DFT results

* ScNa3F6 [Fm-3m, #225]: DFT-PBEsol atomic volume 14 Å^3/atom [experiment: ScNa3F6 (P21/c): volume 13.20 Å³/atom (diffraction)]
* HfGaCr3Se8 [R3m, #160], magnetic moments in a 120° arrangement: hybrid DFT (HSE06) calculated min. direct gap 1.024 eV, max. atomic spin moment m_s 3.022 μB